compound; space group; case; method; remark; result; experimental value
Mg3NiGa9Si5; P-62m; -; PBE; -; largest atomic spin magnetic moment 0.000 Bohr magnetons; -
MnBi2Te4; -; 2D sheet, +6% biaxial strain in its plane; PBE; -; largest atomic spin magnetic moment 4.123 Bohr magnetons; -
CaVS3; P4mm; -; MS2; -; largest atomic spin magnetic moment 1.249 Bohr magnetons; -
Cr3As2Sb; Pm; -; PBE; -; largest atomic spin magnetic moment 2.700 Bohr magnetons; -
Ni2AlO4; Fd-3m; -; r²SCAN; -; largest atomic spin magnetic moment 1.390 Bohr magnetons; -
GeCrTe3; R-3; -; PBE+D3(BJ); -; largest atomic spin magnetic moment 2.804 Bohr magnetons; ordered moment = 3 μB (layered van der Waals crystal, ferromagnetic, single crystal, for Cr, 10 K, magnetization)
Zr11VO24; Pmm2; +3% biaxial strain in the (001) plane; HSEsol; -; largest atomic spin magnetic moment 0.775 Bohr magnetons; -
VOCl; Pmmn; +0.75% biaxial strain in the (001) plane; r2SCAN+rVV10; -; "largest atomic spin magnetic moment 1.528 Bohr magnetons; strain energy 1.125 meV atom⁻¹; mean in-plane normal stress in the tension-positive convention 1.461 GPa"; unstrained VOCl (orthorhombic, Pmmn): ordered moment = 1.48 μB (for V, 4 K)
LaFeAl2O6; Fm-3m; -; WC; not the ground state; largest atomic spin magnetic moment 3.835 Bohr magnetons; -
K2FeV2O7; P-421m; -; r²SCAN; -; largest atomic spin magnetic moment 3.610 Bohr magnetons; -
VNF; Cmmm; on the lattice of NbNF; PBEsol; doubtful; largest atomic spin magnetic moment 1.289 Bohr magnetons; -
CaFe3V4O12; C2/m; -; PBE+U; -; largest atomic spin magnetic moment 3.730 Bohr magnetons; -
Mn3Sn; P63/mmc; +0.8% biaxial strain in the (0001) plane; PBEsol; -; "largest atomic spin magnetic moment 1.619 Bohr magnetons; strain energy 1.852 meV atom⁻¹; mean in-plane normal stress in the tension-positive convention 2.667 GPa"; unstrained Mn3Sn (P63/mmc): ordered moment = 3 μB (for Mn, by neutron diffraction)
GdYBi2; R-3m; -; r²SCAN; -; largest atomic spin magnetic moment 7.078 Bohr magnetons; -
Ba2TiMnO6; Fm-3m; -; r²SCAN; not the ground state; largest atomic spin magnetic moment 2.737 Bohr magnetons; -
LiVF3; R-3; -; PBE+U; -; largest atomic spin magnetic moment 2.579 Bohr magnetons; -